RuCo4Ni2 [Cm], +0.8% equibiaxial strain in (010)
functional: GGA-PBEsol
a: 10.90 Å
unit cell dimension b: 2.470 Å
cell parameter along the c axis: 6.139 Å
mass per unit volume: 9.836 g cm⁻³
⟨dNN⟩: 2.442 Å
shortest center-to-vertex distance in the Ru coordination polyhedron: 2.470 Å

ordered In0.5Ga0.5P [P3m1], under uniaxial strain of +1% in the [11-20] direction
functional: GGA-PBEsol
a: 3.988 Å
cell parameter along the c axis: 13.18 Å
mass per unit volume: 4.481 g cm⁻³
⟨dNN⟩: 2.421 Å
shortest center-to-vertex distance in the P coordination polyhedron: 2.358 Å
maximum first-shell bond length around phosphorus: 2.548 Å

MgCdZnO3 [P3m1], under uniaxial strain of +1.5% in the [1-100] direction
functional: GGA-PBE
a: 3.168 Å
cell parameter along the c axis: 7.771 Å
mass per unit volume: 6.214 g cm⁻³
⟨dNN⟩: 2.186 Å
shortest center-to-vertex distance in the Mg coordination polyhedron: 2.145 Å
maximum first-shell bond length around magnesium: 2.184 Å

HfV3Si4 [Pmm2]
functional: GGA-PBE
a: 3.161 Å
unit cell dimension b: 7.870 Å
cell parameter along the c axis: 4.645 Å
mass per unit volume: 6.374 g cm⁻³
⟨dNN⟩: 2.554 Å
shortest center-to-vertex distance in the V coordination polyhedron: 2.509 Å

TiMoTe4 [P-6m2], +2.4% equibiaxial strain in (0001)
functional: rVV10
a: 3.788 Å
cell parameter along the c axis: 13.75 Å
mass per unit volume: 6.361 g cm⁻³
⟨dNN⟩: 2.816 Å
shortest center-to-vertex distance in the Te coordination polyhedron: 2.809 Å
maximum first-shell bond length around tellurium: 2.823 Å

YScN2 [P4/mmm], under uniaxial strain of -1% in the [110] direction
functional: GGA-PBEsol
a: 3.302 Å
cell parameter along the c axis: 4.683 Å
mass per unit volume: 5.264 g cm⁻³
⟨dNN⟩: 2.321 Å
shortest center-to-vertex distance in the Y coordination polyhedron: 2.321 Å
maximum first-shell bond length around yttrium: 2.349 Å

BaZrPb2O7 [Imma]
functional: GGA-PBEsol
a: 7.439 Å
unit cell dimension b: 7.690 Å
cell parameter along the c axis: 11.15 Å
mass per unit volume: 7.862 g cm⁻³
⟨dNN⟩: 2.193 Å

Al3PAsSb [P3m1], -3% equibiaxial strain in (0001)
functional: r2SCAN meta-GGA
a: 3.958 Å
cell parameter along the c axis: 10.19 Å
mass per unit volume: 3.708 g cm⁻³
⟨dNN⟩: 2.430 Å
shortest center-to-vertex distance in the Al coordination polyhedron: 2.373 Å
maximum first-shell bond length around aluminum: 2.651 Å

AgCu2Sn [F-43m]
functional: GGA-PBEsol
a: 6.288 Å
mass per unit volume: 9.451 g cm⁻³
⟨dNN⟩: 2.723 Å
shortest center-to-vertex distance in the Sn coordination polyhedron: 2.723 Å
maximum first-shell bond length around tin: 2.723 Å

Ti3C2Si [P63/mmc], +1% uniaxial strain along [1-100]
functional: r2SCAN meta-GGA
a: 3.093 Å
cell parameter along the c axis: 17.65 Å
mass per unit volume: 4.472 g cm⁻³
⟨dNN⟩: 2.208 Å
shortest center-to-vertex distance in the C coordination polyhedron: 2.091 Å
maximum first-shell bond length around carbon: 2.202 Å
experiment: unstrained Ti3C2Si (P63/mmc): a = 3.068 Å, density 4.51 g/cm³ (theoretical (fully dense))

RuNbO4 [Cmmm], -2.4% uniaxial strain along [010]
functional: GGA-PBEsol
a: 6.475 Å
unit cell dimension b: 6.438 Å
cell parameter along the c axis: 3.129 Å
mass per unit volume: 6.569 g cm⁻³
⟨dNN⟩: 1.982 Å
shortest center-to-vertex distance in the Ru coordination polyhedron: 1.969 Å

BaPbO3 [Imma]
functional: GGA-PBE
a: 6.132 Å
unit cell dimension b: 8.678 Å
cell parameter along the c axis: 6.218 Å
mass per unit volume: 7.879 g cm⁻³
⟨dNN⟩: 2.312 Å
shortest center-to-vertex distance in the O coordination polyhedron: 2.212 Å
experiment: a = 6.007, b = 8.476, c = 6.063 Å (diffraction, on the paper's own axes); BaPbO3 (perovskite type): density 8.352 g/cm³ (X-ray cell volume)

Fe2GaSb [P21], -2.4% equibiaxial strain in (001)
functional: GGA-PBE
a: 4.747 Å
unit cell dimension b: 4.807 Å
cell parameter along the c axis: 5.006 Å
mass per unit volume: 8.813 g cm⁻³
⟨dNN⟩: 2.480 Å
shortest center-to-vertex distance in the Sb coordination polyhedron: 2.507 Å

LiFeP2O7 [P21], +1.5% equibiaxial strain in (001)
functional: GGA-PBEsol
a: 4.933 Å
unit cell dimension b: 8.235 Å
cell parameter along the c axis: 6.921 Å
mass per unit volume: 2.955 g cm⁻³
⟨dNN⟩: 1.609 Å
shortest center-to-vertex distance in the O coordination polyhedron: 1.518 Å
experiment: LiFeP2O7 (P21): a = 4.823, b = 8.081, c = 6.942 Å (powder, diffraction, on the paper's own axes)

ordered PtS0.5Se1.5 [P3m1], under uniaxial strain of -1.2% in the [11-20] direction
functional: PBE+D3(BJ)
a: 3.724 Å
cell parameter along the c axis: 9.600 Å
mass per unit volume: 9.571 g cm⁻³
⟨dNN⟩: 2.483 Å
shortest center-to-vertex distance in the Pt coordination polyhedron: 2.436 Å
maximum first-shell bond length around platinum: 2.517 Å

Ti3Nb3C4 [P-3m1], at 5 GPa
functional: GGA-PBEsol
a: 3.052 Å
cell parameter along the c axis: 15.12 Å
mass per unit volume: 6.405 g cm⁻³
⟨dNN⟩: 2.108 Å